According to PBEsol, a Na_i^× center in sodium bismuth hafnium oxide NaBiHf2O6 (space group Imm2) (30-atom cell) (remark: doubtful: differences from other cells or methods may come from unequal k-meshes, smearings or other settings) has a largest atomic spin magnetic moment of 0.156 μB.

As measured, Sr (Fm-3m) has a volume of 56.32 Å³/atom (diffraction). At the PBEsol level, body-centered cubic strontium shows a volume per atom of 51.1 Å3/atom.

At the HSE06 level, a neutral Ga vacancy (14-fold site) in ScRh4Ga3 (space group R-3m) (32-atom cell) shows a DOS near E_F (about ±0.4 eV) of 0.169 states/eV per atom.

According to rev-vdW-DF2, the tin germanide Sn4Ge3 (space group P1) has a DOS near E_F (about ±0.4 eV) of 0.137 states/eV per atom.

According to PBEsol+DMFT, FeCo2PdNi4 intermetallic (space group P-4m2) has a largest paramagnetic-state d-shell local moment at long times of 2.408 μB and a largest instantaneous d-shell moment m_inst of 2.689 μB.

At the PBEsol level, a Va_Ta^× center in tantalum niobium carbide TaNbC (space group P3m1) (27-atom cell, from the pure elements) shows a formation energy E_f of 5.24 eV.

According to optB88-vdW, niobium subcarbide (Nb2C) (space group P-3m1) (remark: doubtful) has a mean carrier speed at the Fermi energy of 2.699 10⁵ m/s.

At the WC level, Co2Si-type Pd2Sn shows a DOS near E_F (about ±0.4 eV) of 0.347 states/eV per atom.

According to TASK, LaScO3 (space group P21/m) (remark: doubtful) has an effective mass of electrons of 1.71 m_0.

According to PET-OMAD-S (machine-learned potential), the titanium tantalum germanide Ti2TaGe2 (space group P4/mbm) has an incompressibility of 152 GPa.

At the r2SCAN level, a (10-10)-oriented film of Ca6PdBi2 intermetallic (about 7 Å thick (on the ordered crystal's own axes)) shows a work function Φ of 2.93 eV.

At the r2SCAN level, a (001)-oriented surface of molybdenum nickel boride MoNiB2 (space group Pnma) (8.9 Å film) shows an average nearest-neighbor distance of 1.982 Å, a slab thickness between the outermost nuclei of 7.906 Å and a minimum distance between any two atoms of 1.794 Å.